Calculated properties

PtBiSb (space group P2_13, No. 198) by r²SCAN+rVV10 → volume 24.0 Å³ per atom
ScFe3Co8Ga4 (space group R-3m, No. 166) by DFT (r2SCAN) → volume 11.8 Å³ per atom
Sr24SnGe7O40 (space group Imm2, No. 44) by r²SCANh → volume 14.9 Å³ per atom
Zr4GaC2 (space group Cmcm, No. 63) by DFT (r2SCAN) → volume 16.5 Å³ per atom
α-manganese arsenide by DFT (r2SCAN) → volume 17.4 Å³ per atom [measured: MnAs (Pnma): volume = 16.73 Å³/atom (diffraction)]
KLaGeS4 (space group P2_1, No. 4) by DFT (r2SCAN) → volume 27.2 Å³ per atom
Tb2Pd2In (space group P4/mbm, No. 127) by DFT (r2SCAN) → volume 22.0 Å³ per atom
NiSi64 (space group R-3m, No. 166) by DFT (r2SCAN) → volume 19.9 Å³ per atom
Zn8In7GeP8S8 (space group R3m, No. 160) by B3LYP → volume 23.9 Å³ per atom
NiGa2 (space group Fm-3m, No. 225) by DFT (r2SCAN) → volume 14.8 Å³ per atom
Li5InSe4 (space group P2_1/m, No. 11) by DFT (r2SCAN) → volume 20.5 Å³ per atom
La5Ge6 (space group Cmmm, No. 65) by DFT (r2SCAN) → volume 26.2 Å³ per atom
Li2SrSnTe4 (space group I-42m, No. 121) by r²SCAN+rVV10 → volume 31.6 Å³ per atom
Ga3VO7 (space group R3m) by hybrid DFT (HSE06) → volume 11.9 Å³ per atom
Gd2B4O9 (space group P-1) by DFT (r2SCAN) → volume 9.5 Å³ per atom
α-gallium germanium telluride by hybrid DFT (HSE06) → volume 29.5 Å³ per atom